With MACE-MPA-0 (machine-learned potential), we obtain for a two-dimensional structure of AuAlSe$_2$ (in-plane ε$_{xx}$ = ε$_{yy}$ = +3%) (remark: doubtful: it relaxed to a cell whose proportions differ from the given one's by over 8%; without LO-TO splitting) a top optical phonon of 337 cm⁻¹. Experiment gives unstrained CeO2 (cubic fluorite, Fm-3m) a highest zone-centre phonon of 462 cm⁻¹ (powder, Raman spectroscopy). With PBE, we obtain for ceria (CeO$_2$) (+4.5% [111] uniaxial strain) (remark: without LO-TO splitting) a top optical phonon of 411 cm⁻¹. Calculations on hcp aluminum in P6$_3$/mmc, #194 (under biaxial strain of -1% in the (0001) plane) with rVV10 (remark: without LO-TO splitting) yield a top optical phonon of 298 cm⁻¹. Calculations on AuZnAl in F$\bar{4}$3m, #216 (in the PtZnAl lattice) with PBE (remark: without LO-TO splitting) yield a top optical phonon of 254 cm⁻¹. With MACE-MPA-0+D3(BJ) (machine-learned potential), we obtain for SnSSe in P2/m, #10 (+3% [001] uniaxial strain) (remark: without LO-TO splitting) a top optical phonon of 288 cm⁻¹. Calculations on AgBiCl$_4$ in C2/m, #12 with PET-MAD-S 1.6+D3(BJ) (machine-learned potential) (remark: without LO-TO splitting) yield a top optical phonon of 245 cm⁻¹. With PET-MAD-S 1.6 (machine-learned potential), we obtain for KTlCl2 in P-3m1 (on the lattice of KTlBr2) (remark: without LO-TO splitting) a top optical phonon of 128 cm⁻¹. With PBE, we obtain for Zr$_2$CN in P4/mmm, #123 (remark: without LO-TO splitting) a top optical phonon of 501 cm⁻¹. Experiment gives InSe (γ (3R), R3m) a highest zone-centre phonon of 225 cm⁻¹ (single crystal, A1 nonpolar mode, Raman scattering). With PET-OMat-S (machine-learned potential), we obtain for rock-salt indium monoselenide in Fm$\bar{3}$m, #225 (remark: without LO-TO splitting) a top optical phonon of 86 cm⁻¹. With PBE, we obtain for NiGeAs in F$\bar{4}$3m, #216 (remark: without LO-TO splitting) a top optical phonon of 174 cm⁻¹. Calculations on ordered Ga$_{0.75}$Al$_{0.25}$As in P3m1, #156 (uniaxial ε_[0001] = +1.5%, ε$_⊥$ = 0) with MACE-MPA-0+D3(BJ) (machine-learned potential) (remark: without LO-TO splitting) yield a top optical phonon of 338 cm⁻¹. Calculations on wurtzite CdSe in P63mc with PBE+D3 (remark: without LO-TO splitting) yield a top optical phonon of 186 cm⁻¹. Calculations on BaAl$_4$ in I4/mmm, #139 (pressurized to 6 GPa) with optB88-vdW (remark: without LO-TO splitting) yield a top optical phonon of 367 cm⁻¹. Calculations on ordered In$_{0.5}$Ga$_{0.5}$Se in P6$_3$mc, #186 with SevenNet-l3i5+D3(BJ) (machine-learned potential) (remark: without LO-TO splitting) yield a top optical phonon of 258 cm⁻¹. Calculations on Ga$_3$PAs$_2$ in P3m1, #156 (+1.5% (0001) biaxial strain, out-of-plane dimension fixed) with GFN1-xTB (tight binding) (remark: without LO-TO splitting) yield a top optical phonon of 303 cm⁻¹. With SevenNet-0 (machine-learned potential), we obtain for NaLaZr$_2$O$_6$ in Imm2, #44 (under biaxial strain of +2.4% in the (001) plane) (remark: without LO-TO splitting) a top optical phonon of 727 cm⁻¹.